{"compound": "ordered Bi2S1.5Se1.5", "space_group": "Pm", "system": "freestanding sheet, 2 layers thick", "method": "PBE0@PBE", "remark": "doubtful", "valence band maximum below the vacuum level [eV]": 6.10}
{"compound": "ordered In0.25Al0.75P", "space_group": "I-42m", "system": "neutral indium-on-aluminum antisite defect (In_Al) (site 2 of 2), vs. pure elements, 32 atoms/cell", "method": "DFT (PBE)", "remark": "doubtful: it includes the strain energy of another functional's geometry", "formation energy [eV]": 1.14}
{"compound": "TiSi (0 1 0) surface", "space_group": "Cmmm", "system": "8.3 Å thin film", "method": "PET-OMat-S (machine-learned potential)", "γ_surf [J/m2]": 1.03}
{"compound": "CsCu2Br3", "space_group": "Cmcm", "method": "DFT-LDA", "theoretical largest energy gap near the Fermi level [eV]": 1.836, "theoretical ε(lowest unoccupied) − ε(highest occupied) [eV]": 1.836, "experiment": "optical gap 3.89 eV (powder, photoluminescence excitation peak at room temperature)"}
{"compound": "CsKPt4Se6", "space_group": "R3m", "method": "DFT-LDA", "me* [m_0]": 0.34}
{"compound": "PtPdGe2 (0 1 0) surface", "space_group": "Pmn21", "system": "5.8 Å thin film", "method": "DFT (PBEsol)", "DOS within ~0.2 eV of EF [states/eV per atom]": 0.577}
{"compound": "Al2AsBi (11-20) surface", "space_group": "P3m1", "system": "12.8 Å thin film", "method": "B3LYP", "theoretical electronic band gap [eV]": 1.64}
{"compound": "Zn8S7Se", "space_group": "P3m1", "system": "Li substituting for Zn (site 4 of 8), 12.5% Li", "method": "PBEsol+U", "remark": "doubtful", "net magnetic moment of the simulation cell (spin only) [μB]": 0.250, "highest spin moment of any atom [μB]": 0.143}